HSE06 run on CsI (space group Fm3̄m, No. 225) finished: theoretical Eg = 5.0 eV; vs measured: CsI (Pm-3m): band gap 6.2 eV
GW (G₀W₀@HSE06) run on CdSnZn2Te4 (space group I-4), +0.75% uniaxial strain along [001] finished: theoretical Eg = 1.2 eV
HLE17 run on Hf₂VIrO₈ (space group Cmm2, No. 35) finished: theoretical Eg = 0.2 eV
PBEsol+DMFT run on VSn₂S₂Se₄ (space group P3m1, No. 156), fixed TaSn₂S₂Se₄ cell finished: theoretical Eg = 0.0 eV
HLE16 run on Cs₂Na₂OI₂ (space group I4/mmm, No. 139) finished: theoretical Eg = 3.0 eV
B1WC run on Ba₃Zr₂PbO₉ (space group P3̄m1, No. 164), (0001)-plane biaxial strain: -2.25% finished: theoretical Eg = 4.5 eV
r2SCAN+rVV10 run on Mg₂NiO₃ (space group Immm, No. 71), ε_[100] = -0.5%, uniaxial finished: theoretical Eg = 3.0 eV
GW (G₀W₀@PBEsol) run on InAlBAs3 (space group Cm) finished: theoretical Eg = 0.9 eV
WC run on Ir₂RhAg (space group Pmm2, No. 25) finished: theoretical Eg = 0.0 eV
HSE06 run on InB4NAs4 (space group R3m), +2.4% biaxial strain in the (10-10) plane finished: theoretical Eg = 0.6 eV
HISS+SOC run on Ag₄TiTe₄ (space group I4̄2m, No. 121), (110)-plane biaxial strain: -4.5% finished: theoretical Eg = 1.5 eV
SCAN run on LiZnN (space group F4̄3m, No. 216) finished: theoretical Eg = 1.0 eV; vs measured: band gap 1.91 eV (at an unstated temperature)
HSE06 run on ordered Sn₀.₂Ge₀.₇Si₀.₁ (space group Imm2, No. 44) finished: theoretical Eg = 0.4 eV
HSE06 run on CaMgFe4O6 (space group C2/m) (remark: doubtful) finished: theoretical Eg = 2.5 eV
HSE06+D3(BJ) run on HfPt₂S₃Se₃ (space group P3m1, No. 156) finished: theoretical Eg = 0.3 eV
HSE06 run on InB₄PSb₄ (space group I4̄, No. 82) finished: theoretical Eg = 1.3 eV
LDA run on Ga₂Al₃Sb₃As₂ (space group Imm2, No. 44) finished: theoretical Eg = 0.5 eV
PBEsol+U run on Sr2Cr2OS2F2 (space group I4/mmm), at 12 GPa finished: theoretical Eg = 0.0 eV
HSE06 run on Pb8SSe6Te (space group Cmmm) finished: theoretical Eg = 0.8 eV
r²SCAN run on TiIrRh₂ (space group P4/mmm, No. 123) finished: theoretical Eg = 0.0 eV
HSE06 run on MoN (space group P6₃/mmc, No. 194), (101̄0)-plane biaxial strain: +2.4% finished: theoretical Eg = 0.0 eV; vs measured: unstrained MoN (P63mc): band gap 0 eV (a metal, no gap)
HSE06 run on ScAuAg (space group I4mm), -1% uniaxial strain along [110] finished: theoretical Eg = 0.0 eV
HSE06 run on LaPtGe2Si (space group I4mm), on the lattice of LaNiGe2Si finished: theoretical Eg = 0.0 eV
B1WC run on Ba2LaTaO6 (space group R-3), -2.4% biaxial strain in the (10-10) plane finished: theoretical Eg = 4.9 eV